Computed values

r2SCAN run on LaMnN2 [Pmmn] finished: volume = 13.5 Å³/atom
derived from our DFT code (r2SCAN) and from the RPA on the volume (on r2SCAN's orbitals) run on Sc5SbS4 [Immm] finished: shrinkage by the RPA = 0.9 %
r2SCAN run on ordered Sc0.125Al0.875N [Cm] finished: formation energy = -1.61 eV/atom
derived from ABINIT (r2SCAN) and from the RPA on formation and cohesion (on r2SCAN's orbitals) run on rock-salt YSe [Fm-3m] finished: excess of the RPA's formation energy over the functional's = 0.013 eV per atom
vdW-DF-cx run on In7Te [Fm-3m] finished: net magnetic moment = 0.00 μB/atom
the RPA on formation and cohesion (on r2SCAN's orbitals) run on Fe13Ir3 [P4/mmm] finished: cohesive energy by the RPA = 4.86 eV per atom, formation energy by the RPA = -0.074 eV per atom
PBEsol+DMFT at 600 K with a fixed double counting run on Gd2CoOs3Ge4 [P-4m2] finished: magnetic ions' share of the states at the poorer edge of the gap by DMFT, taken as 0 if there is no gap or a wide band sets it = 0.00 %
r2SCAN run on Pr3Ta2N6 [I4/mmm] finished: volume = 14.9 Å³/atom
r2SCAN run on antifluorite Rb2O [Fm-3m] finished: bulk modulus = 28 GPa
r2SCAN+DMFT at 600 K with a fixed double counting, paramagnetic run on DyCoGa5 [P4/mmm] (remark: 4f levels left out) finished: paramagnet's gap by DMFT = 0.0 eV, mass enhancement by DMFT = 1.11
PBEsol+DMFT at 600 K with a fixed double counting, paramagnetic run on Ti5Fe3 [P4/mmm] finished: paramagnet's gap by DMFT = 0.0 eV, mass enhancement by DMFT = 1.23, electronic heat capacity coefficient γ by DMFT, per formula unit = 19.9 mJ/(mol K²), largest instantaneous local moment along one axis by DMFT = 1.67 μB, paramagnet's largest lasting local moment along one axis by DMFT = 0.20 μB
HSE06 run on Ba4FeNbO8 [Cmmm] finished: volume = 15.7 Å³/atom
r2SCAN+rVV10 run on Ag2CdBr4 [I-42m] finished: volume = 30.3 Å³/atom
r2SCAN run on Al2Te2Se [Imm2] finished: electronic permittivity by r2SCAN = 6.25
HSE06 run on K2S2 [P-62m] finished: calculated band gap = 2.57 eV
r2SCAN run on Pd2AuCd8 [Immm] finished: net magnetic moment = 0.00 μB/atom
r2SCAN+rVV10 run on K2MoS4 [Pnma], (102) surface finished: surface energy = 0.27 J/m2
derived from G0W0@HSE06 run on Ba4BiInO8 [Cmmm] finished: widening of HSE06's gap by G0W0 = 0.65 eV
r2SCAN+rVV10 run on Cu(IO3)2 [P2_1/m] finished: volume = 14.1 Å³/atom
HSE06 run on ordered In0.75Ga0.25P [P-43m] finished: calculated band gap = 1.64 eV; vs measured: In0.75Ga0.25P (P63mc): band gap = 1.6 eV (nanostructure, 10 K, photoluminescence assigned to band-to-band emission)
r2SCAN run on Nb5Pd4As4 [I4/m] finished: volume = 16.2 Å³/atom; vs measured: volume = 15.89 Å³/atom (diffraction)
r2SCAN+rVV10 run on ZrTiSe4 [P2/m] finished: volume = 23.9 Å³/atom; vs measured: volume = 23.13 Å³/atom (diffraction)
r2SCAN run on Ti2As [I4/mmm] finished: bulk modulus = 144 GPa
r2SCAN run on Sr2Fe2Sn2N [C2/m] finished: bulk modulus = 56 GPa